Simulation summary

According to hybrid DFT (HSE06), monoclinic CsNbRb2Se3Te [Cm, no. 8] (+2% uniaxial strain along [010]) has a unit-cell parameter a of 9.067 Å, a cell length b of 11.09 Å, a unit-cell edge length c of 7.734 Å, a crystal density of 3.851 g/cm³, a mean nearest-neighbour distance of 2.830 Å and a minimum distance from Rb to its nearest neighbors of 3.403 Å.
According to hybrid DFT (HSE06), cubic Mn4PtTa [F-43m, no. 216] has an atomic volume of 12.2 Å3/atom.
According to DFT (r2SCAN), cubic AgLaMg2 [F-43m, no. 216] has an atomic volume of 24.5 Å3/atom.
According to PBE0-1/3, monoclinic tetraarsenic pentasulfide [P21/m, no. 11] has a calculated band gap of 3.77 eV.
According to DFT (r2SCAN), HfSi2GeO8 [Cmmm] has an atomic volume of 9.3 Å3/atom.
According to DFT (PBEsol), tetragonal GaGe2Zr [I4/mmm, no. 139] (remark: without LO-TO splitting) has an ω_max(Γ) of 204 1/cm.
According to DFT (PBEsol), orthorhombic strontium metasilicate [P212121, no. 19] (on the lattice of BaSiO3) (remark: without LO-TO splitting) has an ω_max(Γ) of 1015 1/cm.
As measured, GaSe (P63/mmc) has a volume of 24.13 Å³/atom (diffraction). According to PET-OMat-S+D3(BJ) (machine-learned potential), 2H β-gallium(II) selenide has an atomic volume of 24.6 Å3/atom.
At the DFT (r2SCAN) level, HfTiC2 [Pmmn] shows a formation enthalpy of -1.04 eV atom⁻¹.
According to DFT (r2SCAN), Mo3W2Al [P4/mmm] has a ρλ figure of merit for c-axis transport of 24.47 10⁻¹⁶ Ω m².
According to DFT (PBEsol), tetragonal KMg4Sb3 [P4/mmm, no. 123] has an elastic modulus C13 of 9.66 GPa, an elastic modulus C33 of 36.19 GPa, an elastic modulus C44 of 1.69 GPa and a Poisson's ratio (Voigt–Reuss–Hill average) of 0.344.
According to r2SCAN+D4, orthorhombic Ca2CdSe4Zn [Amm2, no. 38] has a minimum optical phonon frequency ω_min at the Γ point (imaginary modes negative) of 31.10 1/cm, a relative permittivity ε_r (electronic contribution, averaged over directions) of 4.914 and a mean long-wavelength refractive index of 2.217.
According to TASK, rhombohedral CdNS3 [R-3, no. 148] has an average DOS within approximately ±0.4 eV of the Fermi level of 0.156 states/eV per atom.
At the DFT (PBEsol) level, Na2InAlSe3S [P1] shows a compression modulus of 27 GPa.
According to BLYP, Pb2HgSn3Se6 [C2/m] has a direction-averaged hole mass m_h (harmonic mean) of 0.383 mₑ.
According to BLYP, MgMo2O4 [Fd-3m] (at 12 GPa) has an atomic volume of 11.0 Å3/atom.
At the DFT (PBEsol) level, orthorhombic BaCdSn [Imm2, no. 44] shows an average DOS within approximately ±0.2 eV of the Fermi level of 0.237 states/eV per atom, a G_Hill of 24.32 GPa, an E_Hill of 59.91 GPa, a free-carrier plasma energy averaged over all directions of 1.725 eV, a ⟨ρλ⟩ (orientational average) of 80.99 10⁻¹⁶ Ω m² and a Poisson's ratio (Voigt–Reuss–Hill average) of 0.232.
At the MACE-MPA-0 (machine-learned potential) level, ScInCO [R-3m] shows an elastic modulus C44 of 27.90 GPa, a Poisson's ratio (Voigt–Reuss–Hill average) of 0.336, a longitudinal wave velocity of the polycrystalline aggregate of 5.855 km/s, a polycrystalline shear wave velocity of 2.912 km/s and a Debye temperature from elastic constants of 400.6 K.
According to rev-vdW-DF2, tetragonal CaCl2I2Rb2 [I4/mmm, no. 139] has an atomic volume of 37.9 Å3/atom.
At the GFN1-xTB (tight binding) level, orthorhombic ordered Sn0.4Si0.6 [Imm2, no. 44] (at 4.5 GPa) shows an atomic volume of 24.6 Å3/atom.
At the DFT (r2SCAN) level, cubic ordered Mg0.25Cd0.75Se [P-43m, no. 215] (on the lattice of MgCd3S4) shows a calculated E_g^dir of 1.957 eV.
At the hybrid DFT (HSE06) level, monoclinic Ag3F7Hf [Cm, no. 8] shows a formation enthalpy of -2.42 eV atom⁻¹.
According to hybrid DFT (HSE06), cubic AuPdSb [F-43m, no. 216] has a calculated band gap of 0.00 eV.
At the PET-MAD-S 1.6 (machine-learned potential) level, cubic AuBeLiZr [F-43m, no. 216] shows a formation enthalpy of -0.23 eV atom⁻¹.